PdSe2 (Pa-3), +1.6% biaxial strain in the (111) plane by rVV10 => mean atomic volume 21.6 Å³ per atom [measured: unstrained PdSe2 (Pbca): volume = 21.20 Å³/atom (diffraction)]
GaAlPSb (Pmm2) by r2SCAN+D3(BJ) => mean atomic volume 24.2 Å³ per atom
Hf2Zr2NbC3N2 (Imm2), -3% biaxial strain in the (100) plane by r2SCAN => mean atomic volume 11.6 Å³ per atom
Pb<sub>2</sub>Cs<sub>2</sub>Cl<sub>3</sub>Br<sub>3</sub> (No. 8) by LDA => mean atomic volume 36.4 Å³ per atom
Si by GFN1-xTB (tight binding) => mean atomic volume 22.0 Å³ per atom [measured: volume = 20.02 Å³/atom (298 K, diffraction)]
Fe6MoO12 (P1) by PBE+U => mean atomic volume 10.6 Å³ per atom
sphalerite (ZnS) by Stillinger-Weber (force field) => mean atomic volume 19.7 Å³ per atom [measured: volume = 20.51 Å³/atom (diffraction)]
Ga<sub>3</sub>NPAs (No. 8) by MACE-MPA-0 (machine-learned potential) => mean atomic volume 18.5 Å³ per atom